Simulation summary

1. Fe2RhPtB4 (Pm): SCAN DOS near EF (about ±0.2 eV) 0.357 states/eV per atom, spin polarization P close to the Fermi level -30.34 %, maximum local spin moment 1.419 μ_B
2. Li2BC2 (I4/mmm): DFT (PBE) DOS near EF (about ±0.2 eV) 0.286 states/eV per atom
3. NiY2O4 (I4/mmm): r²SCAN+rVV10 DOS near EF (about ±0.2 eV) 0.057 states/eV per atom, spin polarization P close to the Fermi level -1.14 %, maximum local spin moment 1.642 μ_B
4. Fe5Co4Ni (Cmmm), +2.4% (001) biaxial strain: RPBE DOS near EF (about ±0.2 eV) 0.885 states/eV per atom, spin polarization P close to the Fermi level -70.39 %, maximum local spin moment 2.787 μ_B
5. rock-salt ZrN: DFT (PBE) DOS near EF (about ±0.2 eV) 0.338 states/eV per atom, average Fermi velocity 10.14 10⁵ m/s, modulus of rigidity (Hill average) 149.2 GPa, VRH-averaged elastic modulus E 373.3 GPa, elastic stiffness coefficient c11 525.6 GPa, elastic stiffness coefficient c12 111.9 GPa [experimental value: shear modulus = 159 GPa (NaCl type), Young's modulus = 510 GPa (fcc), C11 = 471 GPa (rock salt), C12 = 88 GPa (295 K, neutron scattering)]
6. LiAuTaCl6 (R3), uniaxial [1-100] strain of -1%: DFT-LDA (remark: doubtful: the average over energy may be far from the value at the Fermi level itself, and can even change the other way) DOS near EF (about ±0.2 eV) 0.606 states/eV per atom
7. Ru2Rh (Cmcm), -3% biaxial strain in the (100) plane: rSCAN DOS near EF (about ±0.2 eV) 0.797 states/eV per atom
8. BiFeS3 (R3m), at 2 GPa: revPBE DOS near EF (about ±0.2 eV) 0.645 states/eV per atom, spin polarization P close to the Fermi level -51.14 %, maximum local spin moment 2.346 μ_B
9. Cu2Cr2PAs (P4mm): revTPSS DOS near EF (about ±0.2 eV) 0.395 states/eV per atom, spin polarization P close to the Fermi level 0.86 %, maximum local spin moment 2.674 μ_B
10. Cu3Au-type MnNi3: DFT-LDA DOS near EF (about ±0.2 eV) 1.012 states/eV per atom, spin polarization P close to the Fermi level -7.42 %, maximum local spin moment 3.429 μ_B [experimental value: ordered moment = 3.18 μB (for Mn, ordered alloy, average Mn moment)]
11. C15 ScAl2, at 10 GPa: DFT (PBE) DOS near EF (about ±0.2 eV) 0.588 states/eV per atom
12. Mn3Fe3Ga2 (C2/m): r2SCAN meta-GGA DOS near EF (about ±0.2 eV) 0.532 states/eV per atom, spin polarization P close to the Fermi level -13.36 %, maximum local spin moment 2.859 μ_B
13. AuNiB (Pmn21), in the PdNiB lattice: LDA (VWN) DOS near EF (about ±0.2 eV) 0.235 states/eV per atom
14. CoNi2Si6 (P-3m1), +1.5% (0001) biaxial strain: TPSS DOS near EF (about ±0.2 eV) 0.209 states/eV per atom
15. TaNbN2 (P-6m2): r2SCAN meta-GGA DOS near EF (about ±0.2 eV) 0.168 states/eV per atom, average Fermi velocity 4.617 10⁵ m/s
16. CoNiSi (F-43m), on the lattice of PtNiSi: revPBE DOS near EF (about ±0.2 eV) 1.758 states/eV per atom, average Fermi velocity 1.772 10⁵ m/s, spin polarization P close to the Fermi level -70.30 %, maximum local spin moment 1.653 μ_B
17. A15 Nb3Ge: rev-vdW-DF2 DOS near EF (about ±0.2 eV) 1.405 states/eV per atom
18. Cu2NiSn (F-43m), at 5 GPa: DFT (PBE) DOS near EF (about ±0.2 eV) 0.376 states/eV per atom, average Fermi velocity 8.605 10⁵ m/s
19. YTl2GaSe4 (P2/m), in the ScTl2GaSe4 lattice: DFT (PBE) DOS near EF (about ±0.2 eV) 0.095 states/eV per atom
20. Fe2Pt3Ni3 (P4mm), uniaxial [001] strain of +2%: revTPSS DOS near EF (about ±0.2 eV) 0.785 states/eV per atom, spin polarization P close to the Fermi level -54.56 %, maximum local spin moment 3.094 μ_B
21. NbNi2In (P4/mmm): WC DOS near EF (about ±0.2 eV) 0.741 states/eV per atom, average Fermi velocity 3.067 10⁵ m/s
22. NbMoCN (P3m1), +1.5% uniaxial strain along [0001]: DFT-LDA DOS near EF (about ±0.2 eV) 0.364 states/eV per atom, average Fermi velocity 3.199 10⁵ m/s
23. WReSe2Te2 (P3m1): r²SCAN+rVV10 DOS near EF (about ±0.2 eV) 0.586 states/eV per atom
24. dyscrasite (Ag3Sb) (Pmm2), under biaxial strain of +1.5% in the (001) plane, other dimensions fixed: DFT (PBE) DOS near EF (about ±0.2 eV) 0.310 states/eV per atom, average Fermi velocity 9.078 10⁵ m/s
25. Al (Fm-3m), started as fcc: DFT (PBE) DOS near EF (about ±0.2 eV) 0.412 states/eV per atom, average Fermi velocity 14.34 10⁵ m/s, modulus of rigidity (Hill average) 28.00 GPa, VRH-averaged elastic modulus E 75.10 GPa, E − E_hcp -29.73 meV/atom [experimental value: shear modulus = 26.1 GPa, Young's modulus = 70.6 GPa (fcc, 293 K)]
26. MoCSi (I4mm), +1% (001) biaxial strain: rSCAN DOS near EF (about ±0.2 eV) 0.682 states/eV per atom, average Fermi velocity 4.405 10⁵ m/s
27. Ni2AuSb (Fm-3m): PW91 DOS near EF (about ±0.2 eV) 0.594 states/eV per atom, average Fermi velocity 5.386 10⁵ m/s
28. Li2PbSbBi (P4mm): DFT (PBEsol) DOS near EF (about ±0.2 eV) 0.434 states/eV per atom
29. alpha-MoB2 (P6/mmm), -3% biaxial strain in the (0001) plane, other dimensions held: BLYP DOS near EF (about ±0.2 eV) 0.525 states/eV per atom, average Fermi velocity 6.111 10⁵ m/s, strain energy 38.24 meV/atom, average in-plane normal stress (+ tensile, − compressive) -23.85 GPa
30. Cs2AgMnF6 (Fm-3m): DFT-LDA DOS near EF (about ±0.2 eV) 0.228 states/eV per atom, spin polarization P close to the Fermi level 100 %, maximum local spin moment 3.916 μ_B
31. CoPtGeSi (P4mm): DFT (PBEsol) DOS near EF (about ±0.2 eV) 0.671 states/eV per atom, average Fermi velocity 2.860 10⁵ m/s
32. HfVN2F2 (Pm), +2.25% shear, axes [100] and [010]: DFT (PBEsol) DOS near EF (about ±0.2 eV) 0.407 states/eV per atom, spin polarization P close to the Fermi level 99.87 %, maximum local spin moment 0.762 μ_B, strain energy -0.900 meV/atom